We ran rev-vdW-DF2 on FeC2N2S2 (C2/m, no. 12) and found that its mean density of states in a window of roughly ±0.2 eV centred on E_F is 0.455 states/eV per atom, its spin polarization near E_F is -86.30 % and its largest local magnetic moment (spin contribution) is 3.372 μ_B. When it is measured, the ordered moment is 4.95 μB (for Fe, 10 K, neutron powder diffraction).
We ran PBE+D3(BJ) on Se (P3121) (+4.5% shear strain between [11-20] and [1-100]) and found that its E_strain is 2.063 meV atom⁻¹ and its shearing stress is 0.593 GPa.
When Ba2LaLi3O7 (Pmmm, no. 47) is calculated with DFT (PBEsol), the ΔE_f is -1.97 eV per atom.
We ran PET-OMAD-S (machine-learned potential) on ZrSi2O6 (C222, no. 21) (biaxial ε_∥ = -3%, (100) plane) and found that its E_strain is 11.91 meV atom⁻¹ and its average in-plane stress (tensile positive) is -3.727 GPa.
We ran HSE06@PBE on Mg2SnS4 (Pnma, no. 62) and found that its computed E_g (direct) is 3.100 eV. Measurements on it find a band gap of 2.05 eV (orthorhombic, approximate).
When GaAlB2N4 (P3m1, no. 156) (biaxial ε_∥ = -4.5%, (0001) plane) is calculated with DFT (PBEsol), the cell volume per atom is 7.7 Å^3/atom.
When CoPt2NiSi4 (Pm, no. 6) (biaxial ε_∥ = -1%, (010) plane) is calculated with r2SCAN meta-GGA, the maximum first-shell Pt–neighbour separation r_max is 2.905 Å and the ε_⊥ (normal to the (010) plane) is 1.267 %.
We ran DFT (PBEsol) on In3AsSb2 (I-4m2, no. 119) (biaxial ε_∥ = +2.25%, (001) plane) and found that its ε_⊥ (normal to the (001) plane) is -2.595 %.
We ran rev-vdW-DF2 on trigonal GST-147 (+3% (0001) biaxial strain, out-of-plane dimension fixed) and found that its E_strain is 15.92 meV atom⁻¹ and its average in-plane stress (tensile positive) is 2.532 GPa.
We ran GFN1-xTB (tight binding) on Ge3Si (Pmn21) (+1.5% uniaxial strain along [001]) and found that its cell volume per atom is 23.9 Å^3/atom.
When Y2InGaS6 (P-6m2, no. 187) is calculated with DFT (PBEsol), the electron effective mass m* is 0.17 m₀.
We ran DFT (PBEsol) on TaWGe (P3m1, no. 156) and found that its cell volume per atom is 16.9 Å^3/atom.
When BaSr2Hf3O9 (P-3m1, no. 164) is calculated with MACE-MPA-0+D3(BJ) (machine-learned potential), the G_VRH is 99.68 GPa, the Young's modulus (Voigt–Reuss–Hill average) is 249.6 GPa, the second-order elastic constant C11 is 297.7 GPa, the second-order elastic constant C12 is 98.11 GPa, the second-order elastic constant C13 is 109.0 GPa and the second-order elastic constant C33 is 282.7 GPa.
We ran DFT (PBE) on WCrO6 (P4/mmm) and found that its cell volume per atom is 13.1 Å^3/atom.
We ran DFT (PBEsol) on lithium iron nitride (Ibam, no. 72) and found that its lattice parameter a is 4.753 Å, its length of lattice vector b is 9.399 Å, its unit-cell parameter c is 4.612 Å, its ρ_calc is 3.375 g/cm3, its ⟨d_NN⟩ is 1.974 Å and its minimum distance from N to its nearest neighbors is 1.888 Å. In the lab, it shows a = 4.872, b = 9.677, c = 4.792 Å (powder, X-ray diffraction, on the paper's own axes).
When cubic perovskite LAO is calculated with TASK, the computed energy band gap is 4.83 eV. Measurements on LaAlO3 (perovskite) find a band gap of 5.6 eV (d-state bandgap).
We ran PBE+D3(BJ) on InCuO (C2/c, no. 15) and found that its mean density of states in a window of roughly ±0.4 eV centred on E_F is 0.176 states/eV per atom.
When silicon dioxide (Fddd, no. 70) (+1% [100] uniaxial strain) is calculated with SevenNet-l3i5 (machine-learned potential), the E_strain is 0.551 meV atom⁻¹ and the uniaxial stress (tension positive) is 1.271 GPa.
We ran vdW-DF2 on Ag3Sb (P-6m2, no. 187) (biaxial ε_∥ = +1%, (0001) plane) and found that its cell volume per atom is 23.8 Å^3/atom. When unstrained Ag3Sb (Pmm2) is measured, the volume is 18.93 Å³/atom (diffraction).
We ran PET-OMat-S (machine-learned potential) on gallium(III) nitride (biaxial ε_∥ = -0.75%, (0001) plane) and found that its E_strain is 1.736 meV atom⁻¹ and its average in-plane stress (tensile positive) is -3.168 GPa.
When Mn2CuCdSb2 (R3m, no. 160) is calculated with DFT (PBEsol), the cell volume per atom is 20.6 Å^3/atom.
We ran rev-vdW-DF2 on ordered CdSe0.875Te0.125 (C2/m, no. 12) and found that its mean density of states in a window of roughly ±0.4 eV centred on E_F is 0.352 states/eV per atom.
We ran LDA (VWN) on ZrSn3S8 (R-3m, no. 166) and found that its harmonic mean of the directional hole effective masses is 0.942 m₀.
When Zn4WO7 (F-43m, no. 216) (biaxial ε_∥ = +1%, (111) plane) is calculated with SevenNet-l3i5 (machine-learned potential), the cell volume per atom is 13.8 Å^3/atom.
When Cs2LaYZn2Te6 (C2/m) is calculated with DFT (PBE), the minimum distance from Zn to its nearest neighbors is 2.661 Å and the maximum first-shell Zn–neighbour separation r_max is 2.798 Å.
When ordered GaP0.5As0.5 (Ima2, no. 46) is calculated with r2SCAN+D3(BJ), the computed energy band gap is 1.54 eV. In the lab, GaP0.5As0.5 (alloy, F-43m) shows a band gap of 2.0 eV (300 K).
When MgZn3O4 (Imm2) is calculated with SevenNet-0 (machine-learned potential), the cell volume per atom is 11.8 Å^3/atom.
When Y3Sc2InN6 (P2/m, no. 10) is calculated with DFT (PBEsol), the harmonic mean of the directional hole effective masses is 0.453 m₀, the G_VRH is 117.9 GPa, the Young's modulus (Voigt–Reuss–Hill average) is 290.9 GPa, the Poisson's ratio (Voigt–Reuss–Hill average) is 0.234 and the aggregate compressional wave velocity V_P is 7.575 km/s.
When ordered TiSi0.5Ge0.5 (Pmmm, no. 47) is calculated with r2SCAN meta-GGA (remark: doubtful), the density of states at the Fermi level is 0.498 states/eV per atom.
When L12 Pt3Pb (Pm-3m, no. 221) is calculated with PW91, the bulk modulus is 170 GPa.
We ran r2SCAN+SOC on HfMo3N4 (P-3m1, no. 164) (remark: doubtful: it includes the strain energy of another functional's geometry) and found that its ΔE_f is -0.70 eV per atom.
When cinnabar-type CdTe (P3221) (on the lattice of HgTe) is calculated with DFT (PBE), the bulk modulus is 32 GPa. Experiment gives unstrained CdTe (cubic, F-43m) a bulk modulus of 42.4 GPa (298 K).